[PBE+D3(BJ)] S3 Sb2 in C2/m, +3% biaxial strain in the (001) plane: maximum distance from Sb to its first-shell neighbors = 2.848 Å, εzz (z normal to the (001) plane) = -3.565 %
[DFT-PBE] B1 In1 N1 P1 in P3m1: V/N = 14.1 Å³/atom
[DFT-PBEsol] Al1 Zr3 in Pm-3n, on the lattice of Nb3Al (remark: doubtful): density of states N(E) averaged over approximately EF ± 0.2 eV = 0.993 states/eV per atom
[SevenNet-0 (machine-learned potential)] Al4 C4 Ta1 in P-3m1: V/N = 11.6 Å³/atom
[SCAN] La3Y3TaNbO14 in P1: hole conductivity effective mass (directional harmonic mean) = 1.929 m₀
[DFT-r2SCAN] TiZr2O6 in Immm, at 6 GPa: computed minimum direct band gap = 2.233 eV
[DFT-PBEsol] Ba1 O6 Sr1 Ti2 in P4mm: computed minimum direct band gap = 2.380 eV [measured: Ba1 O6 Sr1 Ti2 (alloy, Pm-3m): smallest direct gap = 3.96 eV (film, optical transmittance)]
[DFT-PBE] C2 Li1 Na1 in Imm2, +1% biaxial strain in the (010) plane: lowest ω_opt(Γ) (< 0 if imaginary) = 172.3 cm⁻¹
[DFT-PBEsol] C1 Cr1 Hf1 N1 in P3m1 (remark: without LO-TO splitting): top zone-centre optical mode = 730 cm⁻¹
[DFT (LDA)] B8 Mn1 Mo1 in P2/m: density of states N(E) averaged over approximately EF ± 0.2 eV = 0.210 states/eV per atom, spin polarization ratio near the Fermi energy = 23.12 %, largest atomic spin magnetic moment = 0.520 Bohr magnetons
[DFT-PBE] Ge4 S3 Se1 Te4 in P3m1: computed band gap = 0.00 eV
[DFT-PBE] Br1 Mn1 N1 in Cmmm, at 6 GPa: a-axis lattice constant = 6.204 Å, cell parameter along the b axis = 9.442 Å, cell parameter along the c axis = 3.023 Å, density = 5.583 g cm⁻³, average nearest-neighbor distance = 2.079 Å, mean first-shell distance ⟨R⟩ for the Mn site = 1.923 Å
[DFT-PBEsol] TaNb7N8 in Pmm2: density of states N(E) averaged over approximately EF ± 0.4 eV = 0.204 states/eV per atom
[DFT-r2SCAN] C1 Mo1 N1 Nb1 in P3m1, +1.5% uniaxial strain along [0001], other dimensions held: average nearest-neighbor distance = 2.185 Å, shortest C nearest-neighbour distance = 2.158 Å, maximum distance from C to its first-shell neighbors = 2.236 Å
[DFT-PBEsol] Bi1 In1 Sb4 Te9, freestanding sheet, -0.8% biaxial strain in its plane (remark: doubtful): electron affinity χ = 4.58 eV
[DFT-PBEsol] Cu1 Se2 Tl1 in I-42d, -2.25% biaxial strain in the (110) plane, other dimensions held: average nearest-neighbor distance = 2.429 Å, shortest Tl nearest-neighbour distance = 2.669 Å, maximum distance from Tl to its first-shell neighbors = 2.674 Å
[DFT-r2SCAN] Al1 N1 in Fm-3m: modulus of rigidity (Hill average) = 234.4 GPa, E_Hill = 547.1 GPa, νH = 0.167, longitudinal sound velocity vl (polycrystalline) = 11.94 km s⁻¹, polycrystalline transverse sound velocity = 7.550 km s⁻¹ [measured: Al1 N1 (P63mc): shear modulus = 131 GPa (ceramic, average over several tests, plate impact tests), Young's modulus = 320 GPa (295 K, ultrasonic pulse-echo overlap), Poisson's ratio = 0.24 (ceramic, substrate material), transverse speed of sound = 6280 m/s (ceramic); Al1 N1 (wurtzite, P63mc): longitudinal speed of sound = 10127 m/s]
[PET-OMat-S (machine-learned potential)] hexagonal La2O3: V/N = 16.6 Å³/atom [measured: La2O3 (Ia-3): volume = 18.62 Å³/atom (diffraction)]
[PBE0@PBE] In3P2As in Cc, +1% uniaxial strain along [001], other dimensions held: computed band gap = 1.52 eV
[HSE06@PBE] Ge1 Se1 Sn1 Te1, freestanding sheet, +3% uniaxial strain along a shortest lattice vector, other dimensions held (remark: doubtful): valence band maximum below the vacuum level = 5.10 eV
[RPBE] LaHfNO2 in Pmma: computed minimum direct band gap = 1.416 eV [measured: LaHfNO2 (Pnma): band gap = 3.35 eV]
[DFT-PBE] Sn3PbS2Se2, sheet, -1.5% biaxial strain in its plane: computed band gap = 1.00 eV
[PET-OMat-S (machine-learned potential)] As3 In4 P1 in R3m: lowest ω_opt(Γ) (< 0 if imaginary) = 36.14 cm⁻¹
[DFT-PBE] Hf1 S6 Zr2 in P-3m1: E_form = -1.25 eV per atom